First-principles data

Task: estimate the r2SCAN+rVV10 result for the (100) surface plane of KAlF4 (space group I-4m2) (thickness t = 11.0 Å).
Answer: E_vac − E_CBM 1.93 eV

Task: estimate the DFT (PBE) result for AuGaGeTeSe3 (space group P1).
Answer: cell volume per atom 27.5 Å^3/atom

Q: What does MACE-MPA-0 (machine-learned potential) give for a neutral H interstitial (H_i) in ordered Mg0.5Zn0.5O (space group Amm2) (-0.5% biaxial (10-10) strain, 32-atom supercell, elemental reference states)?
A: The defect formation energy is 1.44 eV.

Task: estimate the r2SCAN meta-GGA result for Se at the I position (Se_I) in a sheet of In2SbI (25% Se doping).
Answer: height difference Δz between the highest and lowest atoms 5.702 Å, avg. dopant–NN distance (3 neighbors) 2.727 Å and relative change in area per atom -7.320 %

Task: estimate the DFT (PBEsol) result for the (010) surface plane of β-NaAlO2 (thickness t = 7.1 Å).
Answer: E_vac − E_CBM 2.79 eV

Q: What does DFT-LDA give for the (100) surface plane of theta-Al2O3 (thickness t = 22.9 Å)?
A: The ionization potential is 7.11 eV.

Q: What does DFT (PBEsol) give for ordered Al1.5In0.5S3 (space group R3)?
A: The ⟨ε∞⟩ is 7.890, the long-wavelength refractive index n∞ averaged over polarisation directions is 2.809 and the signed birefringence (nε − nω) is 0.016.

Q: What does rev-vdW-DF2+U give for CdZnSeTe (space group R3m)?
A: The theoretical direct gap Eg,dir is 0.792 eV.

Q: What does r2SCAN meta-GGA give for the (100) surface plane of TiVGe2Si2 (space group C2) (thickness t = 6.3 Å)?
A: The vacuum work function is 4.31 eV.

Task: estimate the DFT (PBEsol) result for Y4MgZnS8 (space group F-43m).
Answer: polycrystalline longitudinal sound velocity 5.416 km s⁻¹, transverse sound velocity vt of the polycrystalline aggregate 2.712 km s⁻¹ and Debye temperature derived from elastic moduli 316.3 K

Q: What does RPBE give for the (010) surface plane of CuGaSeTe (space group Cc) (thickness t = 8.3 Å)?
A: The ionization potential is 4.79 eV.

Q: What does DFT (PBEsol) give for C at the N position (C_N) in a sheet of BN (25% C doping)?
A: The E_vac − E_CBM is 5.39 eV.

Q: What does PET-OMat-S (machine-learned potential) give for Al3GaSbAs3 (space group R3m)?
A: The ΔEf is -0.34 eV/atom.

Task: estimate the DFT (PBEsol) result for the (010) surface of CrAlB3 (space group Cm) (7.3 Å film) (remark: doubtful).
Answer: γ_surf 2.74 J/m2

Q: What does AM05 give for a neutral Si vacancy in EuGe2-type CaSi2 (space group P-3m1) (27-atom cell)?
A: The D(E) averaged from about 0.4 eV below to about 0.4 eV above EF is 0.318 states/eV per atom.

In the lab, Ru (P63/mmc) shows a product of resistivity and mean free path of 5.06 10⁻¹⁶ Ω m² (film, by Fuchs' model, Fuchs-Sondheimer fit of resistivity against thickness).
Q: What does vdW-DF-cx give for Ru (space group Cmcm)?
A: The D(E) averaged from about 0.4 eV below to about 0.4 eV above EF is 0.810 states/eV per atom, the intraband plasma frequency ωp (isotropic average) is 8.959 eV and the product of resistivity and electron mean free path, averaged over directions is 4.541 10⁻¹⁶ Ω m².

Task: estimate the r2SCAN meta-GGA result for the (010) surface plane of CrTiHfN3 (space group Imm2) (thickness t = 4.3 Å).
Answer: average nearest-neighbor distance 2.087 Å, slab thickness between the outermost nuclei 2.587 Å and shortest interatomic distance 2.042 Å

When the (110) surface of InSb (F-43m) is measured, the electron affinity is 4.59 eV (single crystal, (110) face, photoelectric threshold minus gap).
Task: estimate the DFT (PBE) result for the (110) surface plane of InSb (thickness t = 7.0 Å).
Answer: E_vac − E_CBM 4.27 eV

Measurements on bulk AlN (2H, P63mc) find a band gap of 6.2 eV (direct).
Q: What does HSE06@PBE give for the (10-10) surface of wurtzite AlN (space group P63mc) (5.4 Å film)?
A: The theoretical electronic band gap is 3.76 eV.

Task: estimate the B3LYP result for the (100) surface plane of Cs2TiBrICl4 (space group I4mm) (thickness t = 11.1 Å).
Answer: ionization potential 6.93 eV

Q: What does DFT-LDA give for Sn at the Ga position (Sn_Ga) in Ag2InGaTe4 (space group I-4) (1 of 4 replaced) (remark: doubtful)?
A: The substitution energy E_sub is 0.86 eV.

Task: estimate the DFT (PBE) result for LaYTa2O8 (space group P2).
Answer: lattice constant a 5.243 Å, lattice constant b 5.668 Å and unit-cell edge length c 5.427 Å

Q: What does WC give for the (100) surface plane of D022 TiAl3 (space group I4/mmm) (thickness t = 3.8 Å)?
A: The D(E) averaged from about 0.2 eV below to about 0.2 eV above EF is 1.056 states/eV per atom.

Q: What does DFT (PBEsol) give for the (11-20) surface plane of α-MnTe (space group P6_3/mmc) (thickness t = 4.2 Å) (remark: not the ground state; doubtful: it includes the strain energy of another functional's geometry)?
A: The γ_surf is 0.43 J/m2.

Task: estimate the DFT (PBE) result for Hf at the Ta position (Hf_Ta) in CrTaO4 (space group Cmmm) (1 of 4 replaced).
Answer: total magnetic moment per cell 11 μ_B and maximum local spin moment 2.643 μ_B

Q: What does WC give for Sn2Pb2SiGe5 (space group C2)?
A: The D(E) averaged from about 0.4 eV below to about 0.4 eV above EF is 0.092 states/eV per atom.

Experimentally, GeO2 (rutile, P42/mnm) has a work function of 5.5 eV.
Q: What does DFT (PBEsol) give for the (001) surface of GeO2 (space group I41/amd) (4.6 Å film)?
A: The vacuum work function is 6.64 eV.

Task: estimate the PBE+D4 result for Hg at the In position (Hg_In) (next to 1 As and 3 P) in InGaPAs (space group Cm) (1 of 9 replaced).
Answer: theoretical E_LUMO − E_HOMO 0.000 eV

Q: What does PET-OMAD-S (machine-learned potential) give for WMoC (space group P3m1)?
A: The Voigt–Reuss–Hill shear modulus is 112.5 GPa, the Hill-averaged Young's modulus is 298.1 GPa, the C11 is 419.7 GPa, the C12 is 186.1 GPa, the C13 is 215.9 GPa and the C33 is 493.1 GPa.

Task: estimate the DFT (PBE) result for the (010) surface plane of CoPt2Al2 (space group Imm2) (thickness t = 5.6 Å).
Answer: vacuum work function 4.70 eV

Task: estimate the r2SCAN meta-GGA result for the (100) surface plane of Nb2CN (space group Imm2) (thickness t = 9.0 Å).
Answer: vacuum work function 4.01 eV

Q: What does MACE-MPA-0+D3(BJ) (machine-learned potential) give for neutral Li on the Nb site (Li_Nb) in tetragonal spinel LiZnNbO4 (pure-element reservoirs, 28-atom supercell)?
A: The defect formation energy is 8.22 eV.